Simulation summary

Si$_{5}$C$_{4}$Ge (space group Imm2), biaxially strained by -0.75% in the (001) plane
functional: PBEsol
volume per atom: 11.8 A^3/atom

VTaC$_{2}$ (space group P2/m)
functional: PBE
formation energy: -0.55 eV atom⁻¹

gold (space group Fm-3m)
functional: CHGNet 0.3.0 (machine-learned potential)
v$_{L}$ (polycrystal): 2.556 km s⁻¹
speed of sound (shear waves, polycrystal): 0.655 km s⁻¹
θ$_{D}$ from the mean sound velocity: 84.67 K
experimental value: longitudinal speed of sound 3.24 km/s (approximate), transverse speed of sound 1.2 km/s (polycrystal, 295 K), Debye temperature 170 K (3-layer polytype, calorimetric, Debye curve fitted where Cm = half of 3R)

Cs$_{2}$HgS$_{2}$O$_{6}$ (space group R-3m)
functional: PBEsol
volume per atom: 17.8 A^3/atom

AgCuSn$_{2}$ (space group P4mm)
functional: MS2
average DOS within approximately ±0.2 eV of the Fermi level: 0.432 states/eV per atom

L12 Fe$_{3}$Ni (space group Pm-3m)
functional: PBEsol
average DOS within approximately ±0.2 eV of the Fermi level: 1.264 states/eV per atom
spin polarisation of the electronic states near the Fermi level: -49.06 %
largest on-site spin moment: 2.538 μB

Cu$_{2}$InGaS$_{4}$ (space group I-4)
functional: PET-MAD-S 1.6 (machine-learned potential)
volume per atom: 19.9 A^3/atom

Sn$_{3}$PtSe$_{8}$ (space group P-3m1), biaxially strained by -2% in the (0001) plane
functional: rev-vdW-DF2
volume per atom: 24.3 A^3/atom

Mg$_{2}$In$_{2}$O$_{5}$ (space group P6$_{3}$/mmc)
functional: HSE06@PBE
computed band gap E$_{g}$: 2.75 eV

cobalt chloride, nanosheet, uniaxial Δa/a$_{0}$ = +1.5%, with a the shortest lattice vector
functional: PW91
remark: without LO-TO splitting
maximum zone-center phonon frequency (no LO-TO splitting): 252 cm^-1

Ta$_{2}$MoN$_{3}$ (space group P-6)
functional: MACE-MPA-0 (machine-learned potential)
formation energy: -0.74 eV atom⁻¹

wurtzite GaAs (space group P63mc)
functional: GFN1-xTB (tight binding)
polycrystalline shear modulus in the Voigt-Reuss-Hill approximation: 30.10 GPa
Young's modulus (Voigt–Reuss–Hill average): 76.54 GPa
E − E$_{ZB}$: 4.44 meV/atom
experimental value: GaAs (F-43m): shear modulus 47 GPa (polycrystal, 298 K), Young's modulus 117 GPa

zinc metastannate (space group C2/m)
functional: PBEsol
volume per atom: 12.3 A^3/atom

CFTS (space group Fmm2), biaxially strained by +4.5% in the (100) plane
functional: LDA
magnetic moment per atom: 0.00 Bohr magnetons per atom

Zn$_{3}$GaPAs$_{2}$ (space group P-6m2)
functional: r2SCAN
average DOS within approximately ±0.2 eV of the Fermi level: 0.488 states/eV per atom

TaNbMoP$_{3}$ (space group R3), biaxially strained by -0.8% in the (10-10) plane
functional: SevenNet-0 (machine-learned potential)
E$_{strained}$ − E$_{unstrained}$: 1.892 meV/atom
average in-plane stress (σ$_{xx}$ + σ$_{yy}$)/2 (tensile > 0): -2.373 GPa